Calculated properties

Formula  Space group  System  Theory  Remark  Result  measured
Nb3HfSi2Ge2  Pm, monoclinic  -  PET-MAD-S 1.6 (machine-learned potential)  -  shear modulus (Hill average) 80.23 GPa; Young's modulus (Hill average) 206.2 GPa; Poisson's ratio (Hill average) 0.285; longitudinal speed of sound in a polycrystal 5.637 km/s; transverse speed of sound in a polycrystal 3.090 km/s; elastic Debye temperature 404.8 K  -
PdPt2Fe3  P4/mmm, tetragonal  magnetic configuration: parallel  DFT-LDA  -  net magnetic moment 1.6 μB/atom  -
Fe2CuIO6  R3, rhombohedral  -  r²SCAN  not the ground state  formation energy -0.9 eV/atom  -
Co2Mg4YSr  Amm2, orthorhombic  using the SrYMg4Pt2 cell parameters  mBEEF  -  density of states within about 0.2 eV of the Fermi level 0.613 states/eV per atom; spin polarisation near the Fermi level -11.36 %; largest spin moment on one atom 1.797 μB  -
C10F4N4S4  P21/c, monoclinic  using the C10H4N4S4 cell parameters  r²SCAN  -  calculated smallest direct gap 1.571 eV  -
AuNaS2  C2/m, monoclinic  -  GGA-PBEsol  -  mean distance from the S site to its 2 nearest neighbours 2.355 Å  -
BaLa5Se8  I-4  -  SevenNet-0 (machine-learned potential)  -  lowest optical phonon at the zone centre (negative if imaginary) 51.13 cm⁻¹  -
Al4PAs3  Amm2  -  PET-OMAD-S (machine-learned potential)  -  shear modulus (Hill average) 37.20 GPa; Young's modulus (Hill average) 94.98 GPa; Poisson's ratio (Hill average) 0.277; Vickers hardness (empirical estimate) 5.617 GPa; longitudinal speed of sound in a polycrystal 5.960 km/s; transverse speed of sound in a polycrystal 3.311 km/s  -
ordered MnSn0.5Ge0.5  I4mm, tetragonal  -  r2SCAN-L  -  volume 15 Å³/atom  -
CoSi2  I4/mcm, tetragonal  -  GGA-PBEsol  -  formation energy -0.5 eV/atom  CoSi2 (Fm-3m): formation enthalpy -24.6 kcal/mol (298 K)
BiNiO3  Imma  -  OFR2  -  net magnetic moment 0.2 μB/atom  -
WFeP2  P-6m2, hexagonal  -  vdW-DF3-opt2  doubtful: the average over energy may be far from the value at the Fermi level itself, and can even change the other way  density of states within about 0.4 eV of the Fermi level 0.606 states/eV per atom  -
ordered Zn0.5Cd0.5Sn2O3  Pm, monoclinic  -  GGA-PBEsol  -  volume 17 Å³/atom  -
CHCl3  P63, hexagonal  under 8 GPa  DFT-LDA  -  mean electron effective mass 1.04 m_e  -
C20H12F2N4O4  C2/c, monoclinic  -  MACE-MPA-0+D3(BJ) (machine-learned potential)  doubtful: it relaxed to a cell whose proportions differ from the given one's by over 8%  volume 10 Å³/atom  -
1T-TiS2  P-3m1, trigonal  +4.5% [1-100]/[11-20] shear strain  HSE06+D3(BJ)  doubtful  calculated band gap 0.4 eV  TiS2 (P-3m1): band gap 0.3 eV (give or take 0.1, an indirect gap, at an unstated temperature, by angle-resolved photoemission, on a nearly stoichiometric sample)